Simulation summary

When CoFeNi (I4mm, tetragonal) (at 8 GPa) is calculated with MACE-MPA-0 (machine-learned potential), the V/N is 10.8 Å^3/atom. When high quartz (O2Si) is calculated with HSEsol, the calculated band gap is 7.35 eV. Experiment gives O2Si (phase not stated) a band gap of 9.0 eV (indirect). When AlO4PdY (I4mm, tetragonal) is calculated with PBE, the calculated density is 5.311 g/cm3, the mean distance to the closest neighbouring atom is 2.013 Å, the a-axis lattice constant is 3.858 Å, the length of lattice vector c is 12.03 Å and the Al-site bond length averaged over the 4 nearest neighbours is 1.941 Å. When CoCu2Pt (R3m, rhombohedral) is calculated with EAM (force field), the V/N is 12.3 Å^3/atom. When 14H-CSi (P3m1, trigonal) is calculated with LDA, the V/N is 10.1 Å^3/atom. In experiments on CSi (P3m1), the volume is 10.35 Å³/atom (diffraction). We ran PBE on Ga2LaO6Y (P4/mmm, tetragonal) (at 9 GPa) and found that its calculated band gap is 3.08 eV. We ran PBEsol on a free-standing 2D crystal of AsPSi2 (-2% biaxial strain in its plane) and found that its EA is 3.83 eV. When a free-standing 2D crystal of SeTeW (+1% uniaxial strain along a shortest lattice vector, other dimensions held) is calculated with r²SCAN, the E_strained − E_unstrained is 1.142 meV per atom and the 2D uniaxial stress σ (positive in tension) is 1.065 N/m.